Ti2SnO5 in Cmcm, orthorhombic by r2SCAN → formation energy -2.72 eV per atom
Ga3Se2S in C2/m by HSE06+D3 → formation energy -0.67 eV per atom
Sr2NiH6 in Cmce, orthorhombic by r2SCAN → formation energy -0.53 eV per atom
V2AlC MAX phase in P63/mmc by r2SCAN → formation energy -0.59 eV per atom; vs observed: formation enthalpy -0.4879 eV/atom (298 K, from measured equilibrium temperature)